DFT results

r²SCAN run on Zr2Mg(10-11) slab (C2/m, no. 12), d_slab = 8.2 Å finished: density of states N(E) averaged over approximately EF ± 0.2 eV = 1.179 states/eV per atom
MS0 run on CuSc2Y, (110)-oriented film, thickness t ≈ 8 Å (ordered-cell indices), Hf substitution at the outermost Sc sites (remark: doubtful) finished: work function = 3.56 eV
r²SCAN+D3(BJ)-ATM run on ZrLa2SrO6 (R3, no. 146), N_O (next to 1 Zr), 16.7% N doping finished: total magnetic moment per cell = 1 μ_B, largest on-site spin moment = 0.725 μ_B
r²SCAN run on Al2Zn2MgBa (P-3m1, no. 164), Zn_i×, vs. pure elements, 24 atoms/cell finished: ΔEf = 0.81 eV
PBEsol run on In2BaAs2 (P2/m, no. 10), Se_As (site 2 of 4), 1 out of 16 (remark: doubtful) finished: substitution energy E_sub = -0.36 eV
LDA run on AgZn2F5 (Cmcm, no. 63) finished: effective mass of electrons = 0.43 m0
r²SCAN run on Ba2Pt6GaAs (R-3m), neutral Ba interstitial, 30-atom cell, from the pure elements finished: ΔEf = 1.51 eV
optB88-vdW run on kyanite (Al2SiO5) (P-1) finished: calculated width of the largest electronic gap close to EF = 5.908 eV, calculated E_gap (HOMO-LUMO) = 5.908 eV [experiment: band gap 9.4 eV (kyanite, 300 K, normal-incidence specular reflectance)]
HISS run on ZnRhSb (F-43m, no. 216), V_Sb×, 24-site supercell finished: density of states N(E) averaged over approximately EF ± 0.4 eV = 0.392 states/eV per atom
r²SCAN run on MoNbTi4Si2 (Pm, no. 6) finished: mass per unit volume = 5.875 g/cm^3, average nearest-neighbour interatomic distance = 2.543 Å, length of lattice vector a = 4.964 Å, b = 4.982 Å, c-axis lattice parameter = 4.989 Å, angle between the a and c axes of the conventional cell = 90.24 deg
LDA run on CrRaS2, (001)-oriented film, with a thickness of about 9 Å, orientation given in the ordered crystal's own axes finished: net magnetic moment μ = 0.97 μB/atom
r²SCAN run on Ge2Te3(11-20) slab (R-3m, no. 166), d_slab = 8.1 Å (remark: doubtful: this method may have relaxed the cell to another structure than the given one) finished: CBM depth below vacuum = 4.38 eV
r²SCAN+rVV10 run on ordered Cs0.75K0.25Cl (Cmmm, no. 65), V_Cs× (site 2 of 2), 32-site supercell finished: total magnetic moment per cell = 1 μ_B, largest on-site spin moment = 0.135 μ_B
r²SCAN+rVV10 run on CaCu8As4 (I4/m), (101) surface, 10.7 Å film finished: density of states N(E) averaged over approximately EF ± 0.2 eV = 0.392 states/eV per atom
PET-OMat-S (machine-learned potential) run on MgMnAu14 (P4/mmm), neutral Au vacancy (site 2 of 5), 32-atom cell, from the pure elements finished: ΔEf = 0.24 eV
mTASK run on GaSe, sheet finished: ionization energy = 5.79 eV
PET-OMAD-S (machine-learned potential) run on Pb2GeBr6 (P-31m, no. 162), Pb_Br×, vs. pure elements, 27 atoms/cell (remark: doubtful: it includes the strain energy of another functional's geometry) finished: ΔEf = 3.09 eV
rev-vdW-DF2 run on C6NH6Br3 (P2_1/m, no. 11), I_Br (site 1 of 3), 1 out of 6 finished: substitution energy E_sub = 0.28 eV
PBEsol run on Co5W (P-62m, no. 189) finished: calculated bandgap = 0.00 eV
PBEsol run on VSiSb (P4/nmm), Mo substituting for V, 1 in 8 finished: substitution energy E_sub = 0.29 eV
vdW-DF-cx run on Tl2HfBr2I4 (C2/m) (remark: doubtful: it includes the strain energy of another functional's geometry) finished: ΔHf = -1.19 eV per atom
OFR2 run on CuNiCo2 (I-4m2, no. 119) finished: net magnetic moment μ = 1.01 μB/atom
r²SCAN run on PtTi (P4/mmm, no. 123) finished: mean atomic volume = 15.3 Å^3/atom [experiment: PtTi (Pm-3m): volume 16.26 Å³/atom (diffraction)]
rMGGAC run on Al2Ru(101) slab (I4/mmm, no. 139), d_slab = 8.8 Å finished: calculated bandgap = 0.00 eV [experiment: bulk Al2Ru (Fddd): band gap 0.3 eV (polycrystal, 95% dense, Arrhenius fit of resistivity above 500 K)]